MgNaPt₂ (P4/mmm, No. 123) by DFT-PBEsol -> phonon-limited resistivity along the most conductive direction at room temperature 3.19 uOhm cm, maximum-to-minimum directional resistivity ratio 2.07, electron-phonon resistivity at 77 K in the Ziman approximation 0.80 uOhm cm, temperature coefficient of the phonon-limited resistivity at room temperature 0.35 % per K, Drude relaxation time at room temperature 24.8 fs, plasma frequency (PBEsol) 7.15 eV
AlPt₂Zr (P6₃/mmc, No. 194) by DFT-PBEsol -> phonon-limited resistivity along the most conductive direction at room temperature 21.87 uOhm cm, maximum-to-minimum directional resistivity ratio 1.60, electron-phonon resistivity at 77 K in the Ziman approximation 3.80 uOhm cm, temperature coefficient of the phonon-limited resistivity at room temperature 0.37 % per K, Drude relaxation time at room temperature 10.5 fs, plasma frequency (PBEsol) 4.33 eV
CdIn₂Zr (P4/mmm, No. 123) by DFT-PBEsol -> phonon-limited resistivity along the most conductive direction at room temperature 8.21 uOhm cm, maximum-to-minimum directional resistivity ratio 1.12, electron-phonon resistivity at 77 K in the Ziman approximation 1.53 uOhm cm, temperature coefficient of the phonon-limited resistivity at room temperature 0.354 % per K, Drude relaxation time at room temperature 20.9 fs, plasma frequency (PBEsol) 5.15 eV
Cd₂In₂LaY (P3m1, No. 156) by DFT-PBEsol -> phonon-limited resistivity along the most conductive direction at room temperature 21.17 uOhm cm, maximum-to-minimum directional resistivity ratio 3.33, electron-phonon resistivity at 77 K in the Ziman approximation 5.46 uOhm cm, temperature coefficient of the phonon-limited resistivity at room temperature 0.35 % per K, Drude relaxation time at room temperature 43.7 fs, plasma frequency (PBEsol) 2.01 eV
AcCRh (P4₂/mmc, No. 131) by DFT-PBEsol -> phonon-limited resistivity along the most conductive direction at room temperature 12.09 uOhm cm, maximum-to-minimum directional resistivity ratio 3.58, electron-phonon resistivity at 77 K in the Ziman approximation 2.63 uOhm cm, temperature coefficient of the phonon-limited resistivity at room temperature 0.41 % per K, Drude relaxation time at room temperature 15.8 fs, plasma frequency (PBEsol) 4.41 eV
B₂CCo₂Th (I4/mmm, No. 139) by DFT-PBEsol -> phonon-limited resistivity along the most conductive direction at room temperature 19.60 uOhm cm, maximum-to-minimum directional resistivity ratio 1.08, electron-phonon resistivity at 77 K in the Ziman approximation 2.57 uOhm cm, temperature coefficient of the phonon-limited resistivity at room temperature 0.42 % per K, Drude relaxation time at room temperature 21.2 fs, plasma frequency (PBEsol) 3.34 eV
C49 hafnium disilicide (Cmcm, No. 63) by DFT-r2SCAN -> phonon-limited resistivity along the most conductive direction at room temperature 12.11 uOhm cm, maximum-to-minimum directional resistivity ratio 3.06, phonon contribution to the resistivity at 77 K (Ziman formula, r2SCAN meta-GGA) 1.77 uOhm cm, r2SCAN relative temperature coefficient of the electron-phonon resistivity, d(ln ρ)/dT, at room temperature 0.402 % per K, Drude momentum relaxation time at room temperature calculated with r²SCAN 18.5 fs, unscreened plasma frequency ωp from the r²SCAN functional 3.97 eV [experiment: plasma energy = 1.5 eV (Drude parameters from optical data collated by Nava et al.)]
Al₂OsTc (P4/nmm, No. 129) by DFT-PBEsol -> phonon-limited resistivity along the most conductive direction at room temperature 19.89 uOhm cm, maximum-to-minimum directional resistivity ratio 6.32, electron-phonon resistivity at 77 K in the Ziman approximation 3.90 uOhm cm, temperature coefficient of the phonon-limited resistivity at room temperature 0.374 % per K, Drude relaxation time at room temperature 13.8 fs, plasma frequency (PBEsol) 3.59 eV